DFT results

We ran MACE-MPA-0 (machine-learned potential) on HfRuCuSi2 (hafnium ruthenium copper silicide) (I-4m2) (+0.75% biaxial strain in the (001) plane) and found that its mean atomic volume is 14.9 Å^3/atom.

We ran PET-MAD-S 1.6 (machine-learned potential) on Zr2Nb2CN (P3m1) and found that its mean atomic volume is 15.5 Å^3/atom.

When PoGa2S4 (I4/m) (+1.2% biaxial strain in the (001) plane) is calculated with vdW-DF-cx, the mean atomic volume is 23.4 Å^3/atom.

When Sr4Zn3HgAs4 (strontium zinc mercury arsenide) (P1) is calculated with HSE, the mean atomic volume is 26.3 Å^3/atom.

We ran LDA on Sb4Se4TeS (P2/m) and found that its mean atomic volume is 25.6 Å^3/atom.

When inverse spinel Cd2SnO4 (Imma) is calculated with r²SCAN, the mean atomic volume is 14.0 Å^3/atom. Measurements on Cd2SnO4 (Pbam) find a volume of 12.51 Å³/atom (diffraction).

We ran GGA-PBEsol on Na2HgSe2 (I4/mmm) (-1.6% biaxial strain in the (001) plane) and found that its mean atomic volume is 28.3 Å^3/atom.

We ran LDA on InAl3Se4 (indium aluminum selenide) (P6_3mc) (at 4.5 GPa) and found that its mean atomic volume is 22.5 Å^3/atom.